| Compound | Symmetry | Case | experiment | Method | Remark | Result |
|---|---|---|---|---|---|---|
| orthorhombic CaGeO₃ perovskite | - | (011) slab | - | r2SCAN meta-GGA | - | E_surf 1.23 J m-2 |
| Be₃AlTi₄N₇ | P3m1 | - | - | DFT (PBEsol) | - | theoretical density 4.40 g/cm^3; energy relative to the most stable decomposition products 55 meV/atom; density of states at the Fermi energy 0.24 per eV per atom |
| Mg2Mo3O8 | P63mc | - | volume = 10.93 Å³/atom (293 K, diffraction) | PBE0 | - | volume per atom 10.9 Å³/atom |
| Li5AgIn4Al2Te12 | I-4 | (100) surface | - | r2SCAN meta-GGA | - | E_surf 0.57 J m-2 |
| ZnMn2WN4 | P-42m | - | - | HSE06 hybrid DFT | - | computed direct band gap 2.47 eV; theoretical density 6.81 g/cm^3; energy relative to the most stable decomposition products 15 meV/atom |
| La₃MgSb₅ | P6₃/mcm | - | - | r2SCAN meta-GGA | - | bulk elastic modulus 59 GPa |
| SnGe2Si | I-42d | - | - | r2SCAN meta-GGA | - | theoretical density 4.92 g/cm^3; energy relative to the most stable decomposition products 38 meV/atom; E_coh per atom 3.88 eV/atom |
| Li3MgGeP3 | Cc | - | - | r2SCANh | - | computed direct band gap 2.30 eV; theoretical density 2.40 g/cm^3; energy relative to the most stable decomposition products 40 meV/atom |
| Ba₄MgTiNb₂O₁₂ | R3̄m | - | - | r2SCAN meta-GGA | - | theoretical density 6.17 g/cm^3; energy relative to the most stable decomposition products 2 meV/atom; E_coh per atom 6.34 eV/atom |
| Ni2In-type Cs₂Pt | P6₃/mmc | - | - | optB86b-vdW | - | theoretical density 5.75 g/cm^3; energy relative to the most stable decomposition products 222 meV/atom |
| chalcopyrite CuAlTe₂ | - | (112) slab | - | r2SCAN meta-GGA | may be polar | E_surf 0.52 J m-2 |
| Ti₄C₂ON | R3̄m | - | - | r2SCAN meta-GGA | - | theoretical density 5.15 g/cm^3; energy relative to the most stable decomposition products 23 meV/atom; E_coh per atom 6.91 eV/atom; density of states at the Fermi energy 0.41 per eV per atom |
| TaVO₅ | P2₁/c | - | - | r2SCAN+U | - | theoretical density 4.53 g/cm^3; energy relative to the most stable decomposition products -38 meV/atom |
| Cs3Ag | P63/mcm | - | - | r2SCAN meta-GGA | - | shear modulus of elasticity 1 GPa; elastic modulus 3 GPa |
| LiNbO3-type ZnTiO3 | R3c | - | - | TASK | - | computed TASK lowest direct band gap minus fundamental band gap 0.06 eV |
| half-Heusler ScNiBi | F4̄3m | (210) slab, non-spin-polarized | - | r2SCAN meta-GGA | - | E_surf 1.39 J m-2 |
| Sb₂Te₂I | I4/mmm | - | - | r2SCAN meta-GGA | - | √⟨v_F²⟩ 12.18 10⁵ m/s; plasma energy along the a direction 6.81 eV; ωp,b 6.81 eV; c-axis plasma frequency 0.81 eV; r2SCAN plasma frequency anisotropy ωp,max − ωp,min 6.00 eV |
| PdAuTlPb | P3m1 | - | - | DFT (PBEsol) | - | volume per atom 22.6 Å³/atom |
| AlBO3 | C2/m | - | AlBO3 (R-3c): volume = 7.91 Å³/atom (diffraction) | r2SCAN meta-GGA | - | volume per atom 7.5 Å³/atom |
| Y₄Cr₂NbSbO₁₄ | P222₁ | - | - | r2SCAN+U | - | theoretical density 5.63 g/cm^3; energy relative to the most stable decomposition products 11 meV/atom |
| Re4Pt3 | P-3m1 | - | - | r2SCAN meta-GGA | - | formation enthalpy 0.00 eV/atom |
| ordered W₀.₅Mo₀.₅S₂ | P6̄m2 | temperature: 300 | - | r2SCAN+rVV10 | - | c-axis lattice thermal conductivity at room temperature from the Boltzmann transport equation with r2SCAN 1.75 W/(m K) |
| Bi8Zr3Ti5O28 | P1 | (100) surface | - | r2SCAN meta-GGA | - | E_surf 0.79 J m-2 |
| Sn₂TeS₃Cl₂ | P1 | - | - | HSE06 hybrid DFT | - | computed direct band gap 0.35 eV |